Computed values

| Compound | Space group | System | measured | Theory | Remark | Result |
|---|---|---|---|---|---|---|
| iridium nickel silicide (IrNiSi4) | No. 166 | P = 2.5 GPa | - | LAK | - | density of states within about 0.2 eV of the Fermi level 0.176 states/eV per atom |
| MgCu4Sn | F-43m | - | - | revTPSS | doubtful | density of states within about 0.2 eV of the Fermi level 0.152 states/eV per atom |
| indium cobalt fluoride (In2CoF4) | No. 139 | - | - | LDA | - | density of states within about 0.2 eV of the Fermi level 0.671 states/eV per atom; spin polarisation near the Fermi level -98.50 %; largest spin moment on one atom 2.638 μB |
| CuAl | Pm-3m | - | - | PBEsol | - | density of states within about 0.2 eV of the Fermi level 0.323 states/eV per atom; mean Fermi velocity 8.850 10⁵ m/s; elastic constant C11 120.7 GPa; elastic constant C12 130.2 GPa; elastic constant C44 52.40 GPa |
| Mn3Ru3Sn2 intermetallic | No. 99 | keeping the Mn3Co3Sn2 lattice | - | PBE | - | density of states within about 0.2 eV of the Fermi level 0.985 states/eV per atom; spin polarisation near the Fermi level 7.33 %; largest spin moment on one atom 2.430 μB |
| Heusler Ni2MnSn | Fm-3m | - | - | PBE | - | density of states within about 0.2 eV of the Fermi level 0.651 states/eV per atom; mean Fermi velocity 4.493 10⁵ m/s; spin polarisation near the Fermi level -26.23 %; largest spin moment on one atom 3.544 μB |
| Cu2IrGa intermetallic | No. 225 | - | - | PBE | - | density of states within about 0.2 eV of the Fermi level 0.449 states/eV per atom; mean Fermi velocity 6.816 10⁵ m/s |
| MgNiPCl | I-4m2 | - | - | WC | - | density of states within about 0.2 eV of the Fermi level 0.737 states/eV per atom |
| ScGe3B3 | No. 160 | - | - | LDA | - | density of states within about 0.2 eV of the Fermi level 0.489 states/eV per atom |
| SrPt5 | P6/mmm | - | - | PBEsol | - | density of states within about 0.2 eV of the Fermi level 0.590 states/eV per atom |
| Pt2Ni2SiGe3 | No. 6 | uniaxial [001] strain of +1% | - | PBE | - | density of states within about 0.2 eV of the Fermi level 0.401 states/eV per atom; energy relative to the unstrained cell 0.660 meV/atom; uniaxial stress, positive in tension 1.208 GPa |
| bismuth ruthenium oxide (BiRuO3) | No. 161 | uniaxial [0001] strain of +2.4% | - | TPSS | - | density of states within about 0.2 eV of the Fermi level 0.672 states/eV per atom |
| CTe3Se | Cm | on the lattice of CTe3S | - | LDA | - | density of states within about 0.2 eV of the Fermi level 0.289 states/eV per atom |
| AgCu2In | F-43m | at 2 GPa | - | WC | - | density of states within about 0.2 eV of the Fermi level 0.260 states/eV per atom; mean Fermi velocity 13.07 10⁵ m/s |
| SnSeTe | P-3m1 | on the lattice of MoSeTe | - | LDA | - | density of states within about 0.2 eV of the Fermi level 0.575 states/eV per atom |
| Mg7Li intermetallic | No. 187 | - | - | vdW-DF-cx | - | density of states within about 0.2 eV of the Fermi level 0.383 states/eV per atom |
| CsCl-type RuAl | - | - | - | LDA | - | density of states within about 0.2 eV of the Fermi level 0.758 states/eV per atom; mean Fermi velocity 5.799 10⁵ m/s |
| vanadium nitride (VN) | No. 194 | initialized in the P63/mmc phase | - | LDA | - | density of states within about 0.2 eV of the Fermi level 0.385 states/eV per atom |
| Cu2NiSn intermetallic | No. 38 | (001) plane strained biaxially by +2%, remaining dimensions unchanged | - | PBEsol | - | density of states within about 0.2 eV of the Fermi level 0.450 states/eV per atom; energy relative to the unstrained cell 10.05 meV/atom; mean in-plane stress, positive in tension 5.976 GPa |
| GaZn intermetallic | No. 187 | - | - | PBE | doubtful: it relaxed to a cell whose proportions differ from the given one's by over 8% | density of states within about 0.2 eV of the Fermi level 0.367 states/eV per atom; mean Fermi velocity 14.11 10⁵ m/s |
| titanium molybdenum nitride (TiMoN2) | No. 166 | P = 12 GPa | - | r2SCAN | - | density of states within about 0.2 eV of the Fermi level 0.485 states/eV per atom; mean Fermi velocity 5.742 10⁵ m/s |
| CsCl-type CaHg | - | - | - | r2SCAN | - | density of states within about 0.2 eV of the Fermi level 0.510 states/eV per atom; mean Fermi velocity 8.907 10⁵ m/s |
| Fe | No. 225 | - | - | LDA (VWN) | doubtful | density of states within about 0.2 eV of the Fermi level 1.644 states/eV per atom; mean Fermi velocity 3.732 10⁵ m/s |
| YLi3 intermetallic | No. 225 | - | - | PW91 | - | density of states within about 0.2 eV of the Fermi level 1.217 states/eV per atom; mean Fermi velocity 2.763 10⁵ m/s; elastic constant C11 15.69 GPa; elastic constant C12 23.90 GPa; elastic constant C44 1.69 GPa |
| CuGeO2 | No. 129 | P = 7.5 GPa | - | LDA | - | density of states within about 0.2 eV of the Fermi level 0.390 states/eV per atom |
| Ir2Pd | I4/mmm | -1% uniaxial strain along [001] | - | PBEsol | - | density of states within about 0.2 eV of the Fermi level 1.303 states/eV per atom |
| Co | Fm-3m | +1% biaxial strain in the (110) plane, other dimensions held | Co (cubic close-packed (fcc), nanocrystalline, Fm-3m): ordered moment = 1.8 μB (film, 21.6 nm, for Co, 300 K, SQUID magnetometry) | PBEsol | - | density of states within about 0.2 eV of the Fermi level 1.187 states/eV per atom; mean Fermi velocity 3.714 10⁵ m/s; spin polarisation near the Fermi level -73.71 %; largest spin moment on one atom 1.758 μB |
| tungsten niobium carbide (WNb2C3) | No. 164 | - | - | PBE | - | density of states within about 0.2 eV of the Fermi level 0.413 states/eV per atom |
| MgLaTl intermetallic | No. 189 | uniaxial [11-20] strain of -1.6% | - | PBE | doubtful | density of states within about 0.2 eV of the Fermi level 0.267 states/eV per atom |
| hafnium tungsten molybdenum nitride (HfW2MoN4) | No. 164 | (11-20) in-plane biaxial strain of +1.2% | - | r2SCAN | - | density of states within about 0.2 eV of the Fermi level 0.345 states/eV per atom; energy relative to the unstrained cell 6.503 meV/atom; mean in-plane stress, positive in tension 8.491 GPa |
| niobium selenide (NbSe2) | - | two-dimensional structure, biaxial strain ε∥ = -1.5% | - | LDA | - | density of states within about 0.2 eV of the Fermi level 0.895 states/eV per atom; energy relative to the unstrained cell 6.087 meV/atom; mean in-plane stress, positive in tension -1.963 N/m |
| PbSi2Ge3 | No. 156 | - | - | LAK | - | density of states within about 0.2 eV of the Fermi level 0.097 states/eV per atom |